According to SevenNet-0 (machine-learned potential), Cu2InAlO4 in P-3m1, no. 164 has a cell volume per atom of 12.2 Å^3/atom.
According to GGA-PBEsol, nickel monoaluminide in R-3m, no. 166 has a cell volume per atom of 12.2 Å^3/atom. As measured, NiAl (Pm-3m) has a volume of 11.96 Å³/atom (diffraction).
At the PET-OMat-S (machine-learned potential) level, m-hafnium oxide shows a cell volume per atom of 11.7 Å^3/atom. Measurements on it find a volume of 11.53 Å³/atom (diffraction).
According to MACE-MPA-0+D3(BJ) (machine-learned potential), CdBiO2Cl in P2_1/m, no. 11 has a cell volume per atom of 19.1 Å^3/atom. Experiment gives it a volume of 18.65 Å³/atom (293 K, diffraction).
At the MACE-MPA-0 (machine-learned potential) level, MgZnSe2 in R3m, no. 160 shows a cell volume per atom of 25.5 Å^3/atom.
According to GGA-PBEsol, ScAl2In3N6 in Cm, no. 8 has a cell volume per atom of 13.5 Å^3/atom.
According to Tersoff (force field), Si7C in P-43m, no. 215 has a cell volume per atom of 17.0 Å^3/atom.
At the GGA-PBEsol level, MoAl5 in P6_322, no. 182 shows a cell volume per atom of 15.2 Å^3/atom. When it is measured, the volume is 15.43 Å³/atom (diffraction).